Computed values

Within PBE, MnS (R-3m) is found to have a net moment of 0.0 μB per atom. Within PBE, Ca₆Ni₂Sn₇ (C2/m) is found to have a net moment of 0.0 μB per atom. TiMoPt₃Co₃ (P4̄m2) was studied in revTPSS, where its net moment equals 0.2 μB per atom. In the lab, unstrained Fe0.25Ni0.75 (Pm-3m) shows a saturation moment per atom of 1.22 μB (single crystal, 300 K, atomically ordered, volume magnetization). awaruite (Ni₃Fe) (+1.2% biaxial strain in the (001) plane) was studied in PBE, where its net moment equals 1.2 μB per atom. Within PBEsol, CrVO4-type VPO4 (Cmcm) (remark: not the ground state) is found to have a net moment of 0.3 μB per atom. When unstrained Pd3Fe (Pm-3m) is measured, the saturation moment per atom is 1.09 μB (experimental moment per formula unit). L12 Pd₃Fe (-1.2% biaxial strain in the (001) plane) was studied in PW91, where its net moment equals 1.1 μB per atom. LaYFe₂O₆ (R32) was studied in PBE, where its net moment equals 0.6 μB per atom. Ba₃VO₅ (I4/mcm) was studied in r2SCAN, where its net moment equals 0.1 μB per atom. Experiment gives unstrained FeCoPtNi (alloy, Fm-3m) a saturation moment per atom of 1.452 μB (50 K, isothermal magnetization). FeCoPtNi (Pmmm) (+1.5% uniaxial strain along [010], other dimensions held) was studied in PBEsol, where its net moment equals 1.4 μB per atom. Within PBEsol+U, a freestanding sheet of CrCl₃ is found to have a net moment of 0.8 μB per atom. RbMnSe₂O₆ (P6₃mc) was studied in r2SCAN, where its net moment equals 0.4 μB per atom. When Co (Fm-3m) is measured, the saturation moment per atom is 1.7 μB (close-packed cubic). β-Co was studied in PW91, where its net moment equals 1.6 μB per atom. Within PBEsol, CsTiBr3 (P63/mmc) (+3% biaxial strain in the (0001) plane) (remark: doubtful: the k-mesh, or the interpolation on it, may be too coarse) is found to have a net moment of 0.3 μB per atom. EuCa₄Zn₅Ge₅ (P3m1) was studied in PBE+U, where its net moment equals 0.5 μB per atom. Within r2SCAN, Ba₃CrNiO₆ (R3̄c) is found to have a net moment of 0.0 μB per atom. In experiments on unstrained Ni2MnGa (L21, Fm-3m), the saturation moment per atom is 1.04 μB (spontaneous magnetisation at 4.2 or 5 K). Within rev-vdW-DF2, L21 Ni₂MnGa (+4.5% biaxial strain in the (111) plane) is found to have a net moment of 1.0 μB per atom. Within TPSS, Fe2IrPt3Ni2 (Pmmm) is found to have a net moment of 1.2 μB per atom. Experiment gives unstrained PtFe (L1_0, P4/mmm) a saturation moment per atom of 1.7 μB (approximate value, magnetometry). PtFe (Pm3̄m) (on the lattice of NiFe) was studied in MS2, where its net moment equals 1.2 μB per atom. Within PBEsol, Li₃Co₂NiO₆ (C2/m) is found to have a net moment of 0.1 μB per atom. MnFe2O3 (Cmmm) was studied in r2SCAN, where its net moment equals 0.0 μB per atom. wurtzite-stannite Cu₂MnGeS₄ was studied in TASK, where its net moment equals 0.6 μB per atom. Within PBEsol, Fe2PtNi9 (P4/mmm) is found to have a net moment of 0.9 μB per atom. YFeB₄ (Pbam) was studied in PBE, where its net moment equals 0.0 μB per atom. KCoSe₂ (C2/c) was studied in PBE (remark: not the ground state), where its net moment equals 0.1 μB per atom. A-site-ordered spinel CuGaCr₄S₈ (-2% uniaxial strain along [111]) was studied in PBE, where its net moment equals 0.8 μB per atom. Fe₂Au₃Ni₃ (P4̄m2) was studied in PBE, where its net moment equals 1.0 μB per atom. Experiment gives YCo4B (P6/mmm) a saturation moment per atom of 0.47 μB (4.2 K, magnetization isotherms up to 9 T). Within LDA, YCo₄B (P6/mmm) is found to have a net moment of 0.5 μB per atom. Within AM05, Fe3Ir6GeSi2 (P-3m1) (on the lattice of Fe3Co6GeSi2) is found to have a net moment of 0.7 μB per atom. Within PBE, V₅Fe₃CoSb₄ (R3m) is found to have a net moment of 0.0 μB per atom. NaCrS₂ (P3̄m1) was studied in r2SCAN, where its net moment equals 0.8 μB per atom. Co₃Ge₂ (P6̄m2) (+1.5% uniaxial strain along [0001]) was studied in optB88-vdW, where its net moment equals 0.4 μB per atom. InVS₂Se₂ (Cm) (+2.25% uniaxial strain along [001]) was studied in PBE+D3(BJ), where its net moment equals 0.3 μB per atom.